Simulation summary

Calculations on a 2D sheet of TiSeTe with DFT-LDA (remark: without LO-TO splitting) yield a highest-frequency Γ mode without LO–TO splitting of 322 cm⁻¹.
Calculations on tetragonal ordered Mo$_{0.5}$W$_{0.5}$O$_3$ (P4/mmm, #123) ((001) in-plane biaxial strain of +1%) with DFT (PBE) yield a strain along the (001) plane normal of -0.151 %.
With SevenNet-l3i5+D3(BJ) (machine-learned potential), we obtain for beta-Sn$_3$N$_4$ (P6$_3$/m, #176) (uniaxial [0001] strain of -1.5%) a strain energy per atom of 2.343 meV/atom and a stress along the uniaxial loading direction (positive for tension) of -2.982 GPa.
With DFT (PBEsol), we obtain for cubic RuW$_7$ (Im$\bar{3}$m, #229) (uniaxial [111] strain of -0.8%) a density of states within about 0.2 eV of the Fermi energy of 0.688 states/eV per atom, a strain energy per atom of 1.210 meV/atom and a stress along the uniaxial loading direction (positive for tension) of -3.262 GPa.
Calculations on monoclinic PtNi$_3$Si$_4$ (Pm, #6) with DFT (PBEsol) yield a first-shell ⟨d⟩ at the Si site of 2.421 angstrom.
Calculations on GaN5O14 (I-4) (+3% biaxial strain in the (001) plane) with r2SCAN+D3(BJ) yield a volume of 13 Å3/atom. Measurements on unstrained GaN5O14 (C2) find a volume of 12.78 Å³/atom (173 K, diffraction).
With DFT-LDA, we obtain for orthorhombic KTaO$_3$ (Amm2, #38) a theoretical lowest direct band-gap energy E$_{dir}$ of 2.728 eV. Measurements on KTaO3 (Pm-3m) find a smallest direct gap of 4.15 eV (295 K, spectroscopic ellipsometry).
Calculations on trigonal GaAlNSb (P3m1, #156) with PET-OMat-S (machine-learned potential) yield a minimum optical phonon frequency ω$_{min}$ at the Γ point (imaginary modes negative) of 67.88 cm⁻¹.
With DFT (PBEsol), we obtain for monoclinic Hf$_2$TiVO$_8$ (Cm, #8) a highest spin moment of any atom of 0.948 Bohr magnetons.
With rVV10, we obtain for Ga2NP (P-3m1) (at 3 GPa) a volume of 17 Å3/atom.
Calculations on tetragonal HfZr$_2$TiO$_8$ (P$\bar{4}$2m, #111) ((001) in-plane biaxial strain of +0.75%) with DFT (PBE) yield a cell length a of 5.139 angstrom, a lattice constant c of 5.060 angstrom, a density ρ of 6.670 g/cm^3, an average distance from each atom to its closest neighbor of 2.003 angstrom, a shortest Ti nearest-neighbour distance of 1.872 angstrom and a longest Ti bond length in the first coordination shell of 1.872 angstrom.
With DFT (PBEsol), we obtain for Fe2InO4 (R-3m) (-1.5% biaxial strain in the (0001) plane) a density of states within about 0.2 eV of the Fermi energy of 0.550 states/eV per atom, a spin polarization P close to the Fermi level of -78.47 %, a highest spin moment of any atom of 3.793 Bohr magnetons, a strain energy per atom of 5.511 meV/atom and an average in-plane stress (tensile positive) of -4.650 GPa.
With GLLB-SC, we obtain for a 2D sheet of In$_3$AlGa$_2$Se$_6$ (+1.2% equibiaxial in-plane strain) a conduction-band effective mass of 0.21 m₀.
Calculations on Ga4TeSe2S (P3m1) (P3m1 order with 25% unlike pairs) with SevenNet-0+D3(BJ) (machine-learned potential) yield a volume of 25 Å3/atom.
With PET-OMat-S (machine-learned potential), we obtain for Rb2Na2PCl (R-3m) a minimum optical phonon frequency ω$_{min}$ at the Γ point (imaginary modes negative) of -73.41 cm⁻¹.
Calculations on cubic Mo$_3$Ni (Pm$\bar{3}$m, #221) with PET-OMat-S (machine-learned potential) (remark: without LO-TO splitting) yield a highest-frequency Γ mode without LO–TO splitting of 246 cm⁻¹.